Computed values

Experimentally, unstrained ZnTe (F-43m) has a volume of 28.22 Å³/atom (diffraction). We ran DFT (PBE) on cubic ZnTe [F-43m, No. 216] ((001) biaxial strain, ε = -1.5%) and found that its atomic volume is 29.0 Å³/atom.